Computed values

| Formula | Space group | Case | Functional | Remark | Result | expt. |
|---|---|---|---|---|---|---|
| NiAs-type manganese selenide | - | +2% isotropic strain within the (0001) plane | PET-OMat-S (machine-learned potential) | - | volume 19.9 Å³/atom | unstrained MnSe (P63mc): volume = 24.70 Å³/atom (diffraction) |
| 4H-zinc sulfide | - | [11$\bar{2}$0]–[1$\bar{1}$00] shear strain: +3% | MACE-MPA-0 (machine-learned potential) | - | energy relative to the unstrained cell 1.673 meV/atom; shear stress 0.886 GPa | - |
| MoCuCo2 | P4/mmm | - | SevenNet-0 (machine-learned potential) | doubtful: it relaxed to a cell whose proportions differ from the given one's by over 8% | lowest optical phonon at the zone centre (negative if imaginary) 96.10 cm⁻¹ | - |
| BaTiO3 | Amm2 | +1% biaxial strain in the (001) plane | MACE-MPA-0 (machine-learned potential) | - | volume 13.7 Å³/atom | unstrained BaTiO3 (Amm2): volume = 12.85 Å³/atom (diffraction) |
| alpha-Ga$_4$GeO$_8$ | - | - | SevenNet-l3i5+D3(BJ) (machine-learned potential) | - | formation energy -1.87 eV/atom | - |
| PbRu$_3$O$_8$ | Cmmm | -0.5% isotropic strain within the (001) plane | GFN1-xTB (tight binding) | - | energy relative to the unstrained cell 0.072 meV/atom; mean in-plane stress, positive in tension -0.640 GPa | - |
| LaPrCF | R3m | - | PBEsol | - | formation energy -1.48 eV/atom | - |
| LaEuP$_2$O$_8$ | I$\bar{4}$m2 | +1% isotropic strain within the (110) plane | PBEsol | - | density of states within about 0.4 eV of the Fermi level 0.718 states/eV per atom; spin polarisation near the Fermi level 92.97 %; largest spin moment on one atom 6.033 μB; energy relative to the unstrained cell 1.049 meV/atom; mean in-plane stress, positive in tension 1.411 GPa | - |
| TaW$_3$CN$_3$ | P3m1 | - | PBEsol | - | volume 10.3 Å³/atom | - |
| ScGa$_2$Al$_2$N$_5$ | R3m | - | PET-OMAD-S (machine-learned potential) | - | volume 11.6 Å³/atom | - |
| InLiO | P4/mmm | - | WC | - | formation energy -1.19 eV/atom | - |
| AuCuSnBi | P2/m | uniaxial strain ∥ [010]: +0.8% | MACE-MPA-0 (machine-learned potential) | - | energy relative to the unstrained cell 0.195 meV/atom; uniaxial stress, positive in tension 0.343 GPa | - |
| PtTe2 | - | sheet | PBEsol | - | ionization potential 4.76 eV | - |
| HfZr$_2$TiO$_8$ | I$\bar{4}$2m | - | mBJ | - | hole mass (harmonic mean over directions) 1.944 m_e | - |
| In$_2$NP | P$\bar{4}$m2 | - | PBE+D3(BJ) | - | formation energy 0.04 eV/atom | - |
| LuScTa2O8 | C2 | - | MACE-MPA-0 (machine-learned potential) | - | lowest optical phonon at the zone centre (negative if imaginary) 101.2 cm⁻¹ | - |